Compound, Space group, System, Method, Remark, "Calculated smallest direct band-gap energy Eg,dir [eV]", measured
sodium indate (NaInO2), No. 166, structure relaxed at the r²SCAN level, G0W0 from r2SCAN, -, 4.31, "band gap = 3.85 eV (powder, diffuse reflectance)"
t-tellurium, -, lattice parameters and atomic positions from r2SCAN+rVV10, G0W0 from r2SCAN, -, 0.54, band gap = 0.33 eV (hexagonal)
B1 lead telluride, -, lattice parameters and atomic positions from r2SCAN+rVV10, HSE06, -, 1.15, "smallest direct gap = 0.32 eV (rocksalt, 300 K, direct)"
dithallium tritelluride (Tl2Te3), No. 9, -, B3LYP, it relaxed far from the starting structure, 1.86, "Tl2Te3 (C2/c): band gap = 0.7 eV (single crystal, conductivity and Hall effect)"
pyrochlore Sn2Ta2O7, -, -, revPBE+D3, -, 1.63, -
lead chromate (PbCrO4), No. 14, structure relaxed at the r²SCAN level, HSE06, -, 2.94, "band gap = 2.3 eV (monazite, monoclinic P21/n, optical absorption)"
beryllium telluride (BeTe), No. 216, -, LAK, -, 4.08, smallest direct gap = 4.2 eV
rock-salt calcium selenide, -, -, B3LYP, -, 4.52, "smallest direct gap = 4.9 eV (NaCl type, single crystal, 2 K, direct gap at X point)"